First-principles data

Within DFT-r2SCAN, MgPd2Cu (I4/mmm) is found to have an average volume per atom of 14 Å^3/atom.

Within DFT-r2SCAN, beta-HfMo2O8 (C2/c) is found to have an average volume per atom of 13 Å^3/atom.

Within DFT-HSE06, Bi2CdZrO6 (R3) is found to have an average volume per atom of 15 Å^3/atom.

Measurements on FeAsS (P-1) find a volume of 14.54 Å³/atom (diffraction). Within DFT-r2SCAN, FeAsS (iron arsenic sulfide) (P2$_1$2$_1$2) is found to have an average volume per atom of 14 Å^3/atom.

Experiment gives KBiF6 (P-4c2) a volume of 17.33 Å³/atom (diffraction). KBiF6 (Pmn21, #31) was studied in r2SCAN+rVV10, where its average volume per atom equals 17 Å^3/atom.

AgSn3P4 (Pm-3m) was studied in DFT-r2SCAN, where its average volume per atom equals 20 Å^3/atom.

Within DFT-r2SCAN, Tl2AgCuS2 (P21/c) is found to have an average volume per atom of 26 Å^3/atom.

Pt2H (R3m) was studied in r2SCAN+rVV10, where its average volume per atom equals 12 Å^3/atom.